Task: estimate the r2SCAN result for Ni48Ag13Ge18 (P-3).
Answer: V/N 12 Å³ per atom

Q: What does r2SCAN give for K3CuF6 (Ia-3)?
A: The V/N is 17 Å³ per atom.

Q: What does r2SCAN give for TiSiSe (P4/nmm)?
A: The V/N is 17 Å³ per atom.

Q: What does r2SCAN give for Al3O4(OH) (P-1)?
A: The V/N is 8 Å³ per atom.

Q: What does r2SCAN give for Fe2Sc3Ga2O10 (R-3m)?
A: The V/N is 11 Å³ per atom.

Task: estimate the r2SCANh result for Ba4AgMo5O20 (P-1).
Answer: V/N 16 Å³ per atom

Task: estimate the r2SCAN+rVV10 result for Sr16Te15 (Im-3m) (spin-unpolarized).
Answer: V/N 38 Å³ per atom

Task: estimate the r2SCAN+rVV10 result for Hg2ScIn3Sn2S12 (C2/m).
Answer: V/N 23 Å³ per atom

Task: estimate the r2SCAN+U+rVV10 result for MoO3 (P63/m).
Answer: V/N 15 Å³ per atom
In the lab, MoO3 (Pnma) shows a volume of 12.69 Å³/atom (diffraction).

Q: What does r2SCAN give for rock-salt ScO?
A: The V/N is 11 Å³ per atom.

Q: What does r2SCAN+rVV10 give for Cs2PdTe2 (Pmmn)?
A: The V/N is 37 Å³ per atom.

Task: estimate the r2SCAN result for spinel V3O4.
Answer: V/N 11 Å³ per atom

Q: What does r2SCAN give for Zn3Ge7P6 (P-4m2)?
A: The V/N is 21 Å³ per atom.

Task: estimate the r2SCAN result for cubic SrSnO3 (Pm-3m).
Answer: V/N 13 Å³ per atom
In experiments on SrSnO3 (Pnma), the volume is 13.07 Å³/atom (diffraction).

Task: estimate the r2SCAN+rVV10 result for Cd14SnTe16 (Cm).
Answer: V/N 35 Å³ per atom

Task: estimate the r2SCAN result for LaPtAuSn2 (P21/m).
Answer: V/N 23 Å³ per atom